ZrNiAl-type LaPtSn: theory against experiment

Lattice constant a
- calculated, PBEsol: 7.592 Å
- calculated, PBE: 7.726 Å
- measured: 7.626 Å (Guinier X-ray powder diffraction)

Lattice constant c
- calculated, PBE: 4.213 Å
- calculated, PBEsol: 4.173 Å
- measured: 4.186 Å (Guinier X-ray powder diffraction)